We ran r²SCAN+U and HSE06 on Y3MoO7 (C2221, No. 20) (remark: has imaginary modes) and found that its electronic permittivity is 4.42, its refractive index is 2.10, its birefringence is 0.048, its reflectance below the gap is 0.126, its electronic polarisability is 18.3 Å³ per formula unit and its highest polar longitudinal frequency is 815 cm-1.

We ran r²SCAN+U and PBEsol+U on ZnVSF5 (P-1, No. 2) and found that its electronic permittivity is 3.25, its ionic permittivity is 3.03, its refractive index is 1.80, its birefringence is 0.553, its reflectance below the gap is 0.082 and its electronic polarisability is 16.0 Å³ per formula unit.

When KGdTe4 (P4/nbm, No. 125) is calculated with r²SCAN+rVV10 and PBEsol, the electronic permittivity is 12.1, the ionic permittivity is 2.98, the refractive index is 3.47, the birefringence is 1.646, the reflectance below the gap is 0.306 and the electronic polarisability is 38.1 Å³ per formula unit.

We ran r²SCAN on BaSrTi2N4 (P4mm, No. 99) and found that its electronic permittivity is 7.47, its ionic permittivity is 21.0, its refractive index is 2.73, its birefringence is 0.216, its reflectance below the gap is 0.216 and its electronic polarisability is 19.9 Å³ per formula unit.

When Ba2PrSbO6 (R-3) is calculated with r²SCAN, the electronic permittivity is 4.02, the ionic permittivity is 18.2, the refractive index is 2.01, the birefringence is 0.020, the reflectance below the gap is 0.112 and the electronic polarisability is 19.2 Å³ per formula unit.

When Ba3CoNb2O9 (P-3m1) is calculated with r²SCAN+U and HSE06, the electronic permittivity is 4.59, the ionic permittivity is 33.8, the refractive index is 2.14, the birefringence is 0.021, the reflectance below the gap is 0.132 and the electronic polarisability is 26.8 Å³ per formula unit.

When BaV3(BO3)4 (P1, No. 1) is calculated with HSE, the electronic permittivity is 4.21, the refractive index is 2.05, the birefringence is 0.131, the reflectance below the gap is 0.119 and the electronic polarisability is 25.9 Å³ per formula unit.

When Mg5VO6 (C2/m, No. 12) is calculated with HSE, the electronic permittivity is 3.25, the refractive index is 1.80, the birefringence is 0.001, the reflectance below the gap is 0.082 and the electronic polarisability is 11.6 Å³ per formula unit.

When pyrite-type ZnSe2 (Pa-3, No. 205) is calculated with r²SCAN, the electronic permittivity is 10.2, the ionic permittivity is 10.7, the refractive index is 3.20, the birefringence is 0.000, the reflectance below the gap is 0.274 and the electronic polarisability is 11.3 Å³ per formula unit.

When Sr2NdSbO6 (P21/c, No. 14) is calculated with r²SCAN, the electronic permittivity is 3.78, the ionic permittivity is 13.5, the refractive index is 1.94, the birefringence is 0.013, the reflectance below the gap is 0.103 and the electronic polarisability is 17.0 Å³ per formula unit.

When SnS (Pnma) is measured, the electronic permittivity is 19 (single crystal, along b, 300 K, oscillator fit to polarised far-infrared reflectivity). When SnS (orthorhombic) is measured, the refractive index is 3.6 (single crystal, infrared, extrapolated to zero wavelength, excluding lattice and free-carrier parts, infrared reflection). When SnS (P-1) is calculated with HSE, the electronic permittivity is 11.9, the refractive index is 3.45, the birefringence is 0.371, the reflectance below the gap is 0.303 and the electronic polarisability is 9.28 Å³ per formula unit.

We ran r²SCAN on Mg2SnS4 (Pnma) and found that its electronic permittivity is 5.08, its ionic permittivity is 5.13, its refractive index is 2.25, its birefringence is 0.195, its reflectance below the gap is 0.149 and its electronic polarisability is 21.1 Å³ per formula unit.

When TiAuIn (F-43m, No. 216) is calculated with r²SCAN, the electronic permittivity is 24.7, the ionic permittivity is 4.38, the refractive index is 4.97, the birefringence is 0.000, the reflectance below the gap is 0.442 and the electronic polarisability is 13.2 Å³ per formula unit.

When SrZrSiO5 (C2/c) is calculated with r²SCAN, the electronic permittivity is 3.43, the refractive index is 1.85, the birefringence is 0.095, the reflectance below the gap is 0.089, the electronic polarisability is 11.6 Å³ per formula unit and the highest polar longitudinal frequency is 978 cm-1.

When Cu2MoSe4 (I-42m, No. 121) is calculated with r²SCAN and r²SCAN+rVV10, the electronic permittivity is 8.22, the ionic permittivity is 0.39, the refractive index is 2.87, the birefringence is 0.399, the reflectance below the gap is 0.233 and the electronic polarisability is 27.4 Å³ per formula unit.

When PbB2O3F2 (P31m, No. 157) is calculated with r²SCAN, the electronic permittivity is 3.24, the ionic permittivity is 9.42, the refractive index is 1.80, the birefringence is 0.007, the reflectance below the gap is 0.082 and the electronic polarisability is 8.55 Å³ per formula unit.

When PtN2S2 (C2/m, No. 12) is calculated with HSE, the electronic permittivity is 6.33, the refractive index is 2.52, the birefringence is 1.185, the reflectance below the gap is 0.186 and the electronic polarisability is 15.2 Å³ per formula unit.

When ZnInON (Pmc21, No. 26) is calculated with r²SCAN, the electronic permittivity is 6.95, the ionic permittivity is 6.23, the refractive index is 2.64, the birefringence is 0.133, the reflectance below the gap is 0.202 and the electronic polarisability is 8.77 Å³ per formula unit.

When BaSrHf2O6 (I-42m, No. 121) is calculated with r²SCAN (remark: has imaginary modes), the electronic permittivity is 4.21, the refractive index is 2.05, the birefringence is 0.017, the reflectance below the gap is 0.119, the electronic polarisability is 17.5 Å³ per formula unit and the highest polar longitudinal frequency is 701 cm-1.

We ran HSE on SiTeS (P21/c) and found that its electronic permittivity is 5.47, its refractive index is 2.34, its birefringence is 0.377, its reflectance below the gap is 0.161 and its electronic polarisability is 12.5 Å³ per formula unit.

We ran r²SCAN and r²SCAN+rVV10 on Ba2MgBiAs (Cmc21, No. 36) and found that its electronic permittivity is 9.25, its ionic permittivity is 6.79, its refractive index is 3.04, its birefringence is 0.095, its reflectance below the gap is 0.255 and its electronic polarisability is 31.5 Å³ per formula unit.

When BaCaGaF7 (P2/c) is calculated with HSE, the electronic permittivity is 2.21, the refractive index is 1.49, the birefringence is 0.015, the reflectance below the gap is 0.038 and the electronic polarisability is 9.54 Å³ per formula unit.

When Rb2TcF6 (P-3m1) is calculated with HSE, the electronic permittivity is 2.24, the refractive index is 1.50, the birefringence is 0.025, the reflectance below the gap is 0.040 and the electronic polarisability is 10.3 Å³ per formula unit.

When SrBi5O9 (P1, No. 1) is calculated with HSE, the electronic permittivity is 5.68, the refractive index is 2.38, the birefringence is 0.374, the reflectance below the gap is 0.167 and the electronic polarisability is 37.0 Å³ per formula unit.